Simulation summary

Formula	Space group	System	Theory	Remark	Result	measured
Mg2RuIn3	R-3m	-	r²SCAN+rVV10	-	electronic density of states near the Fermi level (within about 0.4 eV) 0.394 states/eV per atom	-
Al2NbTi3N2	P3m1, no. 156	-	r2SCAN meta-GGA	-	phonon-limited basal-plane resistivity at room temperature 20.49 uOhm cm; c-axis resistivity due to electron-phonon scattering at room temperature 73.87 uOhm cm; λe-ph 0.328; electron mean free path (EMFP) at room temperature 6.083 nm	-
ordered Sn0.25Ge0.625Si0.125	P3m1, no. 156	+1.5% [0001] uniaxial strain	PET-OMat-S (machine-learned potential)	without LO-TO splitting	top zone-centre optical mode 350 cm⁻¹	-
NiPt2Ti	P4/mmm, no. 123	at the lattice parameters of ZrPt2Ni	optPBE-vdW	-	electronic density of states near the Fermi level (within about 0.2 eV) 0.553 states/eV per atom; mean magnitude of the group velocity on the Fermi surface 1.942 10⁵ m/s; maximum atom-resolved spin moment 0.000 μB	-
SnPdScMg	F-43m, no. 216	-	HISS	-	computed Eg 0.0 eV	-
AlGaScN3	I4mm, no. 107	-	HSE06 hybrid DFT	-	computed direct band gap 1.992 eV	-
CuLi3Ni8	P-3m1, no. 164	-	r2SCAN meta-GGA	-	electronic density of states near the Fermi level (within about 0.4 eV) 0.870 states/eV per atom; spin polarisation near the Fermi level -65.44 %; frequency of the highest optical mode at Γ in the computed cell 564.2 cm⁻¹; maximum atom-resolved spin moment 0.670 μB; E_mix (ref. Ni2Cu and Ni2Li, both P-3m1) -21.61 meV atom⁻¹	-
ordered Ga0.4Al0.6P0.8As0.2	Imm2, no. 44	-	SevenNet-0 (machine-learned potential)	-	ΔEf -0.5 eV/atom	-
GaAlBaB2O7	R3, no. 146	ε = +2.4% along [11-20], all other strain components zero	DD-RSH-CAM	-	computed direct band gap 8.843 eV	-
PbZrO3	P21/m	at 4 GPa	r2SCAN meta-GGA	-	static dielectric constant ε0 28	PbZrO3 (Pbam) at ambient pressure: static permittivity = 200 (ceramic, at 1 MHz)
SrLiAs	P-6m2, no. 187	-	DFT (PBEsol)	doubtful	static dielectric constant ε0 21	-
CoGe (cobalt monogermanide)	Pnma, no. 62	-	vdW-DF-cx	-	electronic density of states near the Fermi level (within about 0.2 eV) 0.802 states/eV per atom	-
ordered InP0.25As0.5Sb0.25	R3m, no. 160	-	PET-OMAD-S (machine-learned potential)	-	bulk modulus 52 GPa	-
TiSi4C5	P3m1	-	RPA@r²SCAN	-	ΔEf -0.2 eV/atom	-
RuTi5	Cmmm, no. 65	+2% [100] uniaxial strain	CHGNet 0.3.0 (machine-learned potential)	doubtful: it relaxed to a cell whose proportions differ from the given one's by over 8%	frequency of the lowest Γ-point optical mode (negative values denote imaginary frequencies) -62.50 cm⁻¹	-
ordered Cs1.5Rb0.5S	P-4m2, no. 115	pressurized to 0.5 GPa	PBE0	-	computed Eg 3.5 eV	-
Cu2AlBS4	I-4	-0.8% biaxial strain in the (001) plane	HSE06 hybrid DFT	-	computed direct band gap 3.074 eV; ΔE vs. the undeformed cell 0.797 meV atom⁻¹; average in-plane normal stress (+ tensile, − compressive) -0.989 GPa	-
NiAs-type magnesium telluride	-	sheared by +3% between the [1-100] and [11-20] axes	r²SCAN+D3(BJ)-ATM	-	computed Eg 1.4 eV	unstrained MgTe (phase not stated): band gap = 3.5 eV (approximate)
Li2CdSnS4	I-42m	-	MACE-MPA-0+D3(BJ) (machine-learned potential)	-	volume per atom 22 Å^3/atom	Li2CdSnS4 (Pmn21): volume = 22.48 Å³/atom (296 K, diffraction)
half-Heusler PtHfGe	-	-	DFT (PBEsol)	-	CBM effective mass 1.01 m_0	-
Ca3GeF2	Cmcm, no. 63	-	HSE06 hybrid DFT	-	computed direct band gap 1.445 eV; isotropic shear modulus μ (Hill approximation) 26.71 GPa; VRH-averaged elastic modulus E 66.81 GPa; Poisson's ratio νH in the Hill approximation 0.250; longitudinal acoustic velocity (polycrystalline average) 5.226 km s⁻¹; transverse sound velocity vt of the polycrystalline aggregate 3.016 km s⁻¹	-
AuZr4	I4/mmm, no. 139	-	MACE-MPA-0 (machine-learned potential)	-	ΔEf -0.2 eV/atom	-
CsSnGaF6	P1	-1.2% uniaxial strain along [001]	PET-MAD-S 1.6+D3(BJ) (machine-learned potential)	-	ΔE vs. the undeformed cell 0.100 meV atom⁻¹; stress along the uniaxial loading direction (positive for tension) -0.160 GPa	-
rhombohedral KNbO3	R3m	-	DFT (PBEsol)	-	ΔEf -2.6 eV/atom	KNbO3 (orthorhombic perovskite, Amm2): formation enthalpy = -1336 kJ/mol (powder, 298 K, oxide melt solution calorimetry with thermochemical cycle)
chalcopyrite SnCdSb2	-	(100)-plane biaxial strain: +2.4%	PET-MAD-S 1.6+D3(BJ) (machine-learned potential)	-	frequency of the lowest Γ-point optical mode (negative values denote imaginary frequencies) 40.90 cm⁻¹	-
ordered PtSn0.75Si0.25S	P1, no. 1	-	DFT-LDA	doubtful: it includes the strain energy of another functional's geometry	ΔEf -0.7 eV/atom	-
SnGe	F-43m	-0.75% biaxial strain in the (110) plane	GFN1-xTB (tight binding)	-	ΔE vs. the undeformed cell 0.776 meV atom⁻¹; average in-plane normal stress (+ tensile, − compressive) -0.643 GPa	-
Al7P3As2Sb2	R3m, no. 160	-	DFT (PBEsol)	without LO-TO splitting	top zone-centre optical mode 448 cm⁻¹	-
CdK4P2	R-3m, no. 166	-	PET-OMAD-S (machine-learned potential)	-	isotropic shear modulus μ (Hill approximation) 7.82 GPa; VRH-averaged elastic modulus E 20.24 GPa; elastic stiffness c11 29.06 GPa; elastic stiffness c12 9.84 GPa; elastic stiffness c13 7.82 GPa; elastic stiffness c33 39.38 GPa	-
Al5GaPAs5	P3m1, no. 156	(0001)-plane biaxial strain: +1.2%	r2SCAN meta-GGA	-	ε⊥ (normal to the (0001) plane) -0.487 %	-
Al2Os2LuB	P4/mmm, no. 123	-	DFT (PBEsol)	-	isotropic shear modulus μ (Hill approximation) 96.39 GPa; VRH-averaged elastic modulus E 244.3 GPa; elastic stiffness c11 428.8 GPa; elastic stiffness c12 94.16 GPa; elastic stiffness c13 68.74 GPa; elastic stiffness c33 287.2 GPa	-
RbCrS2	R3m	-	HSE12	-	computed Eg 2.8 eV	-